Calculated properties

At the AM05 level, CuSnF6 (#2) (remark: doubtful) shows a calculated band gap of 0.0 eV.
At the GGA-PBEsol level, Nb4Ni (#69) shows a bulk modulus of 190 GPa.
According to GLLB-SC, wurtzite InP (P63mc) (-2.4% biaxial strain in the (11-20) plane) has a calculated smallest direct gap of 1.594 eV. Measurements on InP (P63mc) find a band gap of 1.42 eV (nanostructure, 300 K, photoluminescence).
According to PET-OMAD-S (machine-learned potential), ScGa2N3 (#44) has a volume of 12 Å³/atom.
At the GGA-PBEsol level, CuRhO2 (#166) (in the CuGaO2 lattice) shows a mean distance from the Rh site to its 6 nearest neighbours of 2.008 Å.
According to GGA-PBEsol, ScAlPAs (#9) has a transverse speed of sound in a polycrystal of 1.809 km/s and an elastic Debye temperature of 212.2 K.
At the TASK level, BaSrCa2Sb2O (#107) shows a calculated band gap of 1.7 eV.
At the r²SCAN level, Be3Zn2SeTe4 (#160) (-2.25% axial strain in the [11-20] direction) shows a lowest optical phonon at the zone centre (negative if imaginary) of 38.39 cm⁻¹.
At the DFT-LDA level, RbKTl2Br3Cl (#6) shows a volume of 33 Å³/atom.
According to GGA-PBEsol, Ba3Au2Zn2As4 (#164) (+3% axial strain in the [1-100] direction) has a volume of 26 Å³/atom.
At the HSE level, BaHfP2O8 (P-3m1) shows a calculated smallest direct gap of 6.413 eV.
At the GGA-PBEsol level, Y2InTaO7 (Ama2) shows a lowest optical phonon at the zone centre (negative if imaginary) of 52.92 cm⁻¹, a mean electronic relative permittivity of 4.841 and a long-wavelength refractive index (mean over directions) of 2.200.
According to SevenNet-l3i5 (machine-learned potential), Ti3C2N (P-3m1) (+2.4% uniaxial strain along [1-100]) has an energy relative to the unstrained cell of 6.976 meV/atom and a uniaxial stress, positive in tension of 9.210 GPa.
According to GGA-PBEsol, BaZnGa2Mg (I-4m2) has a volume of 23 Å³/atom.
At the GGA-PBEsol level, ZnIn2GeO6 (#146) shows a formation energy of -1.6 eV/atom.
According to SOGGA11, orthorhombic Sb2Se3 (#62) ((100) in-plane biaxial strain of -3%, no out-of-plane cell relaxation) has a calculated smallest direct gap of 0.935 eV. When unstrained Sb2Se3 (orthorhombic, Pnma) is measured, the smallest direct gap is 1.17 eV (298 K).
At the r²SCAN level, Y2LuGaN (#123) shows a density of states within about 0.2 eV of the Fermi level of 0.375 states/eV per atom, a Drude plasma energy (mean over directions) of 3.320 eV, a Drude plasma energy (in the basal plane) of 3.347 eV, a Drude plasma energy (along c) of 3.264 eV, a resistivity times mean free path, ρλ (mean over directions) of 21.82 10⁻¹⁶ Ω m² and a resistivity times mean free path, ρλ (in the basal plane) of 21.48 10⁻¹⁶ Ω m².
At the rMS-RPBEl level, CaPt3Al2 (#191) shows a density of states within about 0.2 eV of the Fermi level of 0.253 states/eV per atom.
According to HSE12, Sr2LaTaO6 (C2/m) (on the lattice of Ba2LaTaO6) has a calculated smallest direct gap of 5.703 eV.
At the r2SCAN+D3(BJ) level, Sn2S3Se (#164) shows a volume of 24 Å³/atom.
At the r²SCAN level, LaScF6 (Fm-3m) (remark: doubtful) shows a hole mass (harmonic mean over directions) of 6.351 m_e.
According to GGA-PBEsol, Y4Si3GeO14 (#6) has a shear modulus (Hill average) of 57.69 GPa, a Young's modulus (Hill average) of 146.7 GPa, a highest zone-centre vibration of the computed cell of 1004 cm⁻¹, an energy of mixing from Y2Si2O7 and Y2Ge2O7 in the P21/m structure of 3.394 meV/atom, a Poisson's ratio (Hill average) of 0.271 and a longitudinal speed of sound in a polycrystal of 6.544 km/s.
According to r²SCAN, MgCdHg2S4 (P3m1) has an electron effective mass of 0.11 m_e.
According to HSE, GdTaO4 (#13) (+1% (001) biaxial strain) has a largest spin moment on one atom of 6.939 μB, an energy relative to the unstrained cell of 1.958 meV/atom and a mean in-plane stress, positive in tension of 2.465 GPa.